Benchmark for LaAuCd (P-62m)

### Volume
| source | value | notes |
|---|---|---|
| r²SCAN+rVV10 | 24.76 Å³/atom | calculated |
| DFT (PBE) | 25.68 Å³/atom | calculated |
| r2SCAN meta-GGA | 25.21 Å³/atom | calculated |
| DFT (PBEsol) | 24.26 Å³/atom | calculated |
| measured | 24.74 Å³/atom | diffraction |